Within DFT (r2SCAN), Ti5Pd (space group Cmmm) is found to have a density of states within about 0.2 eV of the Fermi level of 1.234 states/eV per atom, a Drude plasma energy (mean over directions) of 3.594 eV and a resistivity times mean free path, ρλ (mean over directions) of 10.76 10⁻¹⁶ Ω m². KSrNb2O6 (space group P4/mmm) was studied in DFT (r2SCAN), where its energy of formation equals -2.98 eV per atom. Within PET-OMat-S (machine-learned potential), LaAgZn2 (space group R-3m) (remark: doubtful: it relaxed to a cell whose proportions differ from the given one's by over 8%) is found to have a shear modulus (Hill average) of 13.07 GPa, a Young's modulus (Hill average) of 36.23 GPa, an elastic constant C11 of 97.05 GPa, an elastic constant C12 of 51.46 GPa, an elastic constant C13 of 48.56 GPa and an elastic constant C33 of 46.10 GPa. Ag2TeBr6 (space group R-3) was studied in rVV10, where its volume equals 29.6 Å³ per atom. Within DFT (r2SCAN), NaInSe2 (space group P-3m1) ((0001) in-plane biaxial strain of -3%) is found to have a lattice constant a of 3.861 Å, a lattice constant c of 7.164 Å, a density of 5.311 g/cm³, a mean distance to the nearest neighbour of 2.802 Å, a shortest distance from In to its first shell of neighbours of 2.740 Å and a longest distance from In to its first shell of neighbours of 2.740 Å. In6BAs7 (space group R3m) was studied in hybrid DFT (HSE06), where its volume equals 26.5 Å³ per atom. post-perovskite MgGeO3 (uniaxial strain ε = +2.25% along [010]) was studied in DFT (PBEsol) (remark: without LO-TO splitting), where its top optical phonon equals 724 cm⁻¹. In experiments on unstrained MgGeO3 (R-3), the highest zone-centre phonon is 722 cm⁻¹ (powder, Raman and infrared spectroscopy). 6H-SiC ((10-10) in-plane biaxial strain of -0.5%) was studied in GFN1-xTB (tight binding), where its energy relative to the unstrained cell equals 0.807 meV/atom and its mean in-plane stress, positive in tension equals -2.297 GPa. TaNbWRu3 (space group Pm) was studied in hybrid DFT (HSE06), where its density of states within about 0.2 eV of the Fermi level equals 0.213 states/eV per atom. Within optB88-vdW, Sr2Ga3Al5 (space group P-4m2) (remark: doubtful: it includes the strain energy of another functional's geometry) is found to have an energy of formation of -0.39 eV per atom. Within DFT (r2SCAN), ZrNi6Al (space group P4/mmm) is found to have an energy of formation of -0.42 eV per atom. LaNiGe3 (space group I4mm) was studied in PET-OMAD-S (machine-learned potential), where its volume equals 18.3 Å³ per atom. SnPb4Si3 (space group Amm2) was studied in hybrid DFT (HSE06) (remark: doubtful: the cell and its end members may not have kept one structure), where its energy of mixing from Sn5Si3 and Pb5Si3 in the Amm2 structure equals 38.36 meV/atom. LaNiZn (space group P4/nmm) was studied in DFT (PBEsol), where its lowest optical phonon at the zone centre (negative if imaginary) equals 78.18 cm⁻¹, its resistivity from phonons at 300 K (in the basal plane) equals 25.16 μΩ cm, its resistivity from phonons at 300 K (along c) equals 83.84 μΩ cm, its electron-phonon coupling constant λ equals 0.619 and its electrons' mean free path at 300 K equals 3.728 nm. Within HSE06+D3, Bi2S2BrI (space group Pmm2) (on the lattice of Lu2S2BrI) (remark: without LO-TO splitting) is found to have a top optical phonon of 277 cm⁻¹. Within DFT (r2SCAN), Al5InSbAs5 (space group Cm) is found to have a hole mass (harmonic mean over directions) of 0.239 m_e, a highest zone-centre vibration of the computed cell of 380.9 cm⁻¹ and an energy of mixing from In6SbAs5 and Al6SbAs5 in the Cm structure of 7.503 meV/atom. Within r2SCAN+SOC, LaAu2ZnSi (space group I-4m2) is found to have a density of states within about 0.2 eV of the Fermi level of 0.383 states/eV per atom. Hf2CS (space group R3m) was studied in DFT (PBEsol) (remark: doubtful: the average over energy may be far from the value at the Fermi level itself, and can even change the other way), where its density of states within about 0.2 eV of the Fermi level equals 0.107 states/eV per atom. Within PET-MAD-S 1.6+D3(BJ) (machine-learned potential), AlSbO4 (space group Cmmm) is found to have a mean lattice thermal conductivity at 300 K of 44.73 W/(m K) and a mean lattice thermal conductivity at 300 K with a single isotope of each element of 45.20 W/(m K). Within SevenNet-0 (machine-learned potential), ZrTaRu2 (space group P4/mmm) is found to have an energy of formation of -0.52 eV per atom. Within hybrid DFT (HSE06), MgYPdAg (space group R3m) (keeping the MgLaPdAg lattice) is found to have a density of states within about 0.2 eV of the Fermi level of 0.538 states/eV per atom and a mean Fermi velocity of 5.990 10⁵ m/s. InAlN2 (space group P-4m2) (under an applied pressure of 3 GPa) was studied in GW (G0W0@PBE), where its calculated smallest direct gap equals 2.204 eV. Measurements on Al0.5In0.5N (alloy, wurtzite, P63mc) find an optical gap of 2.56 eV (film, sputtered on sapphire, degenerate n-type 10^20-10^21 cm-3, Burstein-Moss shifted). Na3Mg2BiO6 (space group C2/m) was studied in hybrid DFT (HSE06), where its calculated smallest direct gap equals 3.915 eV. AgZn2Ga (space group R3m) (strained +2.25% in shear between [1-100] and [11-20]) was studied in HISS, where its density of states within about 0.2 eV of the Fermi level equals 0.253 states/eV per atom, its mean Fermi velocity equals 10.70 10⁵ m/s, its energy relative to the unstrained cell equals 0.724 meV/atom and its shear stress equals 0.438 GPa.